{"compound": "YLuV2O8", "space_group": "I-4m2", "method": "PBEsol", "static dielectric constant": 11.7}
{"compound": "delafossite CuAlO2", "space_group": "R-3m", "system": "at 16 GPa", "method": "PBEsol", "static dielectric constant": 9.7, "measured": "CuAlO2 (R-3m) at ambient pressure: static permittivity = 5.5 (single crystal, along c, polarized infrared reflectance)"}
{"compound": "YGaN2", "space_group": "P-4m2", "method": "PBEsol", "static dielectric constant": 13.4}
{"compound": "Al4Sb3As", "space_group": "P-43m", "method": "LDA", "remark": "doubtful", "static dielectric constant": 13.2}
{"compound": "rock-salt barium sulphide", "system": "-2.4% biaxial strain parallel to (110)", "method": "PBEsol", "static dielectric constant": 14.1, "measured": "unstrained BaS (Fm-3m): static permittivity = 11.3"}
{"compound": "Ba4SeS3", "space_group": "Pm-3m", "method": "PBEsol", "static dielectric constant": 15.0}
{"compound": "VFeP", "space_group": "F-43m", "method": "PBEsol", "remark": "doubtful", "static dielectric constant": 48.7}
{"compound": "rock-salt magnesium selenide", "system": "under +5.4% shear between [110] and [001]", "method": "PBEsol", "static dielectric constant": 17.6}